First-principles data

Within HSE06, MgCu4P2 (P42/mnm) (-1.6% biaxial strain in the (001) plane) is found to have a theoretical band gap of 0.00 eV.
B4N2PAs (R3m) (-1.5% uniaxial strain along [0001], other dimensions held) was studied in r2SCAN, where its theoretical band gap equals 0.36 eV.
W3MoS4O4 (Pm) was studied in HSE06+D3(BJ), where its theoretical band gap equals 1.25 eV.
TaTiCN (Pmn21) was studied in HSE06, where its theoretical band gap equals 0.00 eV.
Within optB88-vdW, LiGaSTe (I212121) is found to have a theoretical band gap of 2.09 eV.
Within HSEsol+SOC, Fr2RbH3 (I4/mmm) (-3% biaxial strain in the (100) plane) is found to have a theoretical band gap of 2.79 eV.
Within HSE06, CaAlLaGa (F-43m) is found to have a theoretical band gap of 0.00 eV.
Within HSE06, Al2Se5 (I4/m) (+2% uniaxial strain along [100]) is found to have a theoretical band gap of 2.30 eV.
Within HSE06, ZrPd3Au2 (Cmmm) (-2% biaxial strain in the (001) plane) is found to have a theoretical band gap of 0.00 eV.
Within HSEsol, Ca2SF2 (P-3m1) (+1.5% shear strain between [0001] and [1-100]) is found to have a theoretical band gap of 4.66 eV.
chalcopyrite CuGaTe2 (I-42d) (+3% uniaxial strain along [110], other dimensions held) was studied in HSE06, where its theoretical band gap equals 1.19 eV. Experiment gives unstrained CuGaTe2 (chalcopyrite, I-42d) a band gap of 1.23 eV.
K3AgO2 (Ibam) was studied in r²SCAN+D3(BJ), where its theoretical band gap equals 2.24 eV.
Within HSE06, MgAg2SnSe4 (I-42m) is found to have a theoretical band gap of 1.06 eV.
HfNi5 (Cmmm) (+1.5% biaxial strain in the (100) plane) was studied in PBEsol, where its theoretical band gap equals 0.00 eV.
Zr4Rh4AsP3 (P-43m) was studied in GW (G0W0 from HSE06), where its theoretical band gap equals 1.99 eV.
Within SCAN, CdPd5As (P4/mmm) is found to have a theoretical band gap of 0.00 eV.
Eu2Ag2Al (Immm) was studied in HSE06, where its theoretical band gap equals 0.00 eV.
Within r²SCANh, InGaAlN3 (P3m1) (+2% uniaxial strain along [0001], other dimensions held) is found to have a theoretical band gap of 1.68 eV.
Within HISS+SOC, hafnium(IV) sulfide (Pca21) is found to have a theoretical band gap of 2.34 eV. In the lab, HfS2 (P-3m1) shows a band gap of 1.9 eV.
Within HSE06, Cu2HgGeSe2Te2 (Fmm2) (remark: doubtful) is found to have a theoretical band gap of 0.37 eV.
Within HSE06, Ca2PtSe (P4/mmm) is found to have a theoretical band gap of 1.57 eV.
Within HISS, Na4Au2PBi (Amm2) is found to have a theoretical band gap of 0.86 eV.
Ti2CuAl3 (R-3m) was studied in PBEsol+SOC, where its theoretical band gap equals 0.00 eV.
Within HSE06, wurtzite BeTe (P63mc) (+1.2% biaxial strain in the (0001) plane) is found to have a theoretical band gap of 2.93 eV. In experiments on unstrained BeTe (zinc blende, F-43m), the band gap is 2.8 eV (300 K, indirect, optical reflection).
Within HSE06, chromium ditelluride (Cmcm) is found to have a theoretical band gap of 0.00 eV.
SrLuPt2Ga2 (P-3m1) was studied in HSE06, where its theoretical band gap equals 0.00 eV.
HfTiSi2O8 (I-4m2) was studied in GW (G0W0 from HSE06), where its theoretical band gap equals 5.03 eV.
Within DD-PBE0+SOC, caesium hexachloroniobate(V) (R-3) (at 6 GPa) is found to have a theoretical band gap of 3.76 eV.
CsRb3K2As2 (P3m1) (at 1 GPa) was studied in HSE06, where its theoretical band gap equals 0.60 eV.
strontium scandate (Ama2) (+1% biaxial strain in the (010) plane) was studied in HSE06, where its theoretical band gap equals 4.93 eV.
Within HSE06, MgZnSi2SbP3 (P1) is found to have a theoretical band gap of 1.60 eV.
rock-salt sodium bromide (Fm-3m) was studied in SCAN0, where its theoretical band gap equals 6.55 eV. Measurements on it find a band gap of 7.1 eV.